First-principles data

When Tl4PbTe3 (I4/mcm) is calculated with PBE0, the theoretical VBM–CBM gap is 1.1 eV. Experimentally, it has a band gap of 0.19 eV (tetragonal, single crystal, ellipsometry / UV-vis diffuse reflectance).